Task: estimate the DFT (r2SCAN) result for ordered CuSn<sub>0.5</sub>Ge<sub>0.5</sub>P<sub>2</sub> (I-4).
Answer: calculated density 4.646 g/cm^3, avg. NN distance r<sub>NN</sub> 2.300 Å, cell length a 5.413 Å, c-axis lattice parameter 10.79 Å and average distance from the Cu site to its 4 nearest neighbors 2.260 Å

Task: estimate the DFT (r2SCAN) result for Ga<sub>2</sub>In<sub>2</sub>BN<sub>5</sub> (R3m).
Answer: calculated density 6.255 g/cm^3, avg. NN distance r<sub>NN</sub> 1.860 Å, cell length a 3.221 Å, c-axis lattice parameter 39.88 Å and average distance from the B site to its 4 nearest neighbors 1.817 Å

Q: What does DFT (r2SCAN) give for ordered Hf<sub>0.5</sub>Zr<sub>1.5</sub>ZnN (Cm)?
A: The calculated density is 7.999 g/cm^3, the avg. NN distance r<sub>NN</sub> is 2.382 Å, the cell length a is 13.82 Å, the lattice constant b is 3.280 Å, the c-axis lattice parameter is 5.631 Å and the interaxial angle β in the conventional cell is 96.65 deg.

Q: What does r²SCAN+D3(BJ) give for PtZrSSe<sub>3</sub> (Pm)?
A: The calculated density is 6.849 g/cm^3, the avg. NN distance r<sub>NN</sub> is 2.499 Å, the cell length a is 5.957 Å, the lattice constant b is 3.703 Å, the c-axis lattice parameter is 6.104 Å and the interaxial angle β in the conventional cell is 90.88 deg.

Task: estimate the DFT (r2SCAN) result for LiIrS2 (P-3m1).
Answer: calculated density 6.883 g/cm^3, avg. NN distance r<sub>NN</sub> 2.459 Å, cell length a 3.613 Å, c-axis lattice parameter 5.618 Å and average distance from the Li site to its 8 nearest neighbors 2.687 Å

Task: estimate the DFT (r2SCAN) result for ordered InSi<sub>0.5</sub>Ge<sub>0.5</sub>O<sub>3</sub> (P31m).
Answer: calculated density 5.033 g/cm^3, avg. NN distance r<sub>NN</sub> 1.807 Å, cell length a 5.259 Å, c-axis lattice parameter 5.873 Å, mean interatomic distance between germanium and its 3 nearest neighbouring atoms 1.806 Å and mean interatomic distance between silicon and its 3 nearest neighbouring atoms 1.643 Å

Task: estimate the DFT (r2SCAN) result for HfTi<sub>3</sub>C<sub>3</sub>N (Amm2).
Answer: calculated density 7.297 g/cm^3, avg. NN distance r<sub>NN</sub> 2.165 Å, cell length a 3.112 Å, lattice constant b 6.223 Å, c-axis lattice parameter 8.744 Å and average distance from the Hf site to its 6 nearest neighbors 2.234 Å

Task: estimate the HSE06+D3 result for BiSbTe2Br2 (Pm).
Answer: calculated density 5.987 g/cm^3, avg. NN distance r<sub>NN</sub> 2.953 Å, cell length a 6.661 Å, lattice constant b 4.230 Å, c-axis lattice parameter 7.342 Å and interaxial angle β in the conventional cell 90.06 deg

Q: What does hybrid DFT (HSE06) give for CaN6 (Fddd)?
A: The calculated density is 2.190 g/cm^3, the avg. NN distance r<sub>NN</sub> is 1.362 Å, the cell length a is 5.923 Å, the lattice constant b is 11.09 Å, the c-axis lattice parameter is 11.47 Å and the mean interatomic distance between calcium and its 8 nearest neighbouring atoms is 2.587 Å.
In experiments on it, the density is 2.2 g/cm³ and a = 5.954, b = 11.036, c = 11.331 Å (single crystal, single-crystal X-ray diffraction, on the paper's own axes).

Task: estimate the DFT (r2SCAN) result for Ir2CuTa (Fm-3m).
Answer: calculated density 18.00 g/cm^3, avg. NN distance r<sub>NN</sub> 2.661 Å, cell length a 6.145 Å and average distance from the Ta site to its 8 nearest neighbors 2.661 Å

Q: What does DFT (PBEsol) give for Ga<sub>6</sub>PtRhLa<sub>2</sub> (Amm2)?
A: The calculated density is 8.477 g/cm^3, the avg. NN distance r<sub>NN</sub> is 2.597 Å, the cell length a is 6.125 Å, the lattice constant b is 6.106 Å, the c-axis lattice parameter is 10.41 Å and the mean interatomic distance between platinum and its 5 nearest neighbouring atoms is 2.493 Å.

Q: What does DFT (PBEsol) give for PbSn<sub>6</sub>Si<sub>3</sub> (R3m)?
A: The calculated density is 5.453 g/cm^3, the avg. NN distance r<sub>NN</sub> is 2.676 Å, the cell length a is 4.395 Å, the c-axis lattice parameter is 54.81 Å and the average distance from the Pb site to its 4 nearest neighbors is 2.794 Å.

Task: estimate the DFT (r2SCAN) result for ordered K<sub>3</sub>AuSe<sub>0.5</sub>S<sub>1.5</sub> (R3).
Answer: calculated density 3.433 g/cm^3, avg. NN distance r<sub>NN</sub> 2.775 Å, cell length a 8.697 Å, c-axis lattice parameter 17.80 Å, mean Se NN distance 2.427 Å and mean S NN distance 2.319 Å

Q: What does DFT (r2SCAN) give for In<sub>3</sub>MgO (Pm-3m)?
A: The calculated density is 5.778 g/cm^3, the avg. NN distance r<sub>NN</sub> is 2.599 Å, the cell length a is 4.800 Å and the average distance from the In site to its 2 nearest neighbors is 2.400 Å.

Q: What does DFT (r2SCAN) give for NbCu<sub>3</sub>Se<sub>2</sub>Te<sub>2</sub> (Cmm2)?
A: The calculated density is 5.874 g/cm^3, the avg. NN distance r<sub>NN</sub> is 2.486 Å, the cell length a is 8.135 Å, the lattice constant b is 8.348 Å, the c-axis lattice parameter is 5.800 Å and the average distance from the Cu site to its 4 nearest neighbors is 2.531 Å.

Task: estimate the DFT (r2SCAN) result for AlCu<sub>2</sub>Y<sub>3</sub> (P4/mmm).
Answer: calculated density 5.362 g/cm^3, avg. NN distance r<sub>NN</sub> 3.013 Å, cell length a 3.487 Å, c-axis lattice parameter 10.72 Å and average distance from the Cu site to its 8 nearest neighbors 3.009 Å

Q: What does DFT (PBEsol) give for PdScGe (P-62m)?
A: The calculated density is 7.425 g/cm^3, the avg. NN distance r<sub>NN</sub> is 2.631 Å, the cell length a is 6.653 Å, the c-axis lattice parameter is 3.920 Å and the average distance from the Sc site to its 11 nearest neighbors is 2.946 Å.
Experiment gives it a = 6.708 Å (Guinier powder X-ray diffraction).

Task: estimate the HSE06+D3 result for SiCl<sub>4</sub> (I-43m).
Answer: calculated density 1.540 g/cm^3 and avg. NN distance r<sub>NN</sub> 2.016 Å
When SiCl4 (phase not stated) is measured, the density is 1.9 g/cm³ (176 K, solid).

Q: What does DFT (r2SCAN) give for Sc4Ta4Sn3Ge (I4mm)?
A: The calculated density is 8.845 g/cm^3, the avg. NN distance r<sub>NN</sub> is 2.865 Å, the cell length a is 5.728 Å, the c-axis lattice parameter is 15.25 Å and the average distance from the Ta site to its 12 nearest neighbors is 3.019 Å.

Task: estimate the DFT (r2SCAN) result for Ga<sub>4</sub>Mn (Im-3m) ((001) biaxial strain, ε = -1%).
Answer: calculated density 6.497 g/cm^3, avg. NN distance r<sub>NN</sub> 2.402 Å, minimum distance from Mn to its nearest neighbors 2.402 Å, largest Mn–ligand distance in the first coordination shell 2.402 Å and strain component in the direction normal to (001) 0.665 %

Task: estimate the DFT (r2SCAN) result for NbTi<sub>2</sub>Zr<sub>3</sub>N<sub>6</sub> (C2/m).
Answer: calculated density 6.832 g/cm^3, avg. NN distance r<sub>NN</sub> 2.194 Å, cell length a 9.952 Å, lattice constant b 4.464 Å, c-axis lattice parameter 6.301 Å and interaxial angle β in the conventional cell 108.4 deg

Task: estimate the DFT (PBEsol) result for Cu<sub>5</sub>Zn (P4/mmm).
Answer: calculated density 9.105 g/cm^3, avg. NN distance r<sub>NN</sub> 2.521 Å, cell length a 2.567 Å, c-axis lattice parameter 10.61 Å and average distance from the Zn site to its 12 nearest neighbors 2.572 Å

Task: estimate the DFT (r2SCAN) result for TiRuPtAl (F-43m).
Answer: calculated density 10.69 g/cm^3, avg. NN distance r<sub>NN</sub> 2.655 Å, cell length a 6.132 Å and average distance from the Pt site to its 8 nearest neighbors 2.655 Å

Task: estimate the DFT (PBEsol) result for MnCN<sub>2</sub> (P-6m2).
Answer: calculated density 3.596 g/cm^3, avg. NN distance r<sub>NN</sub> 1.476 Å, cell length a 3.263 Å, c-axis lattice parameter 9.508 Å and average distance from the Mn site to its 6 nearest neighbors 2.202 Å

Q: What does DFT (r2SCAN) give for ordered PtI<sub>0.75</sub>Br<sub>1.25</sub> (P1)?
A: The calculated density is 6.888 g/cm^3, the avg. NN distance r<sub>NN</sub> is 2.490 Å, the cell length a is 6.450 Å, the lattice constant b is 6.786 Å, the c-axis lattice parameter is 8.796 Å and the mean interatomic distance between iodine and its 2 nearest neighbouring atoms is 2.602 Å.

Q: What does DFT (r2SCAN) give for SrPdH6 (R-3m)?
A: The calculated density is 4.006 g/cm^3, the avg. NN distance r<sub>NN</sub> is 1.750 Å, the cell length a is 4.827 Å, the c-axis lattice parameter is 12.33 Å and the average distance from the Pd site to its 6 nearest neighbors is 1.618 Å.

Task: estimate the hybrid DFT (HSE06) result for double perovskite MoMgSr<sub>2</sub>O<sub>6</sub> (I4/m).
Answer: calculated density 5.313 g/cm^3, avg. NN distance r<sub>NN</sub> 2.058 Å, cell length a 5.552 Å, c-axis lattice parameter 7.939 Å and average distance from the Mg site to its 6 nearest neighbors 2.065 Å
Experimentally, it has a = 5.571, c = 7.923 Å (298 K, neutron powder diffraction).

Q: What does DFT (r2SCAN) give for In<sub>2</sub>Al<sub>3</sub>As<sub>3</sub>Bi<sub>2</sub> (R3m)?
A: The calculated density is 5.550 g/cm^3, the avg. NN distance r<sub>NN</sub> is 2.599 Å, the cell length a is 4.289 Å, the c-axis lattice parameter is 53.70 Å and the average distance from the Bi site to its 4 nearest neighbors is 2.781 Å.

Task: estimate the r²SCAN+rVV10 result for NaCaSCl (R3m).
Answer: calculated density 2.265 g/cm^3, avg. NN distance r<sub>NN</sub> 2.781 Å, cell length a 4.005 Å, c-axis lattice parameter 20.67 Å and average distance from the Na site to its 3 nearest neighbors 2.796 Å

Task: estimate the DFT (r2SCAN) result for HfRhPdAg (Pmmm).
Answer: calculated density 12.83 g/cm^3, avg. NN distance r<sub>NN</sub> 2.743 Å, cell length a 3.707 Å, lattice constant b 4.044 Å, c-axis lattice parameter 4.281 Å and average distance from the Hf site to its 12 nearest neighbors 2.840 Å

Task: estimate the DFT (r2SCAN) result for ordered Si<sub>0.25</sub>Ge<sub>0.75</sub>O<sub>2</sub> (P2).
Answer: calculated density 5.918 g/cm^3, avg. NN distance r<sub>NN</sub> 1.819 Å, cell length a 4.251 Å, lattice constant b 5.255 Å, c-axis lattice parameter 4.698 Å and interaxial angle β in the conventional cell 90.63 deg

Task: estimate the hybrid DFT (HSE06) result for ordered Cd<sub>0.4</sub>Zn<sub>0.6</sub>S<sub>0.2</sub>Se<sub>0.8</sub> (Cm).
Answer: calculated density 5.182 g/cm^3, avg. NN distance r<sub>NN</sub> 2.462 Å, cell length a 21.31 Å, lattice constant b 4.106 Å, c-axis lattice parameter 5.853 Å and interaxial angle β in the conventional cell 105.9 deg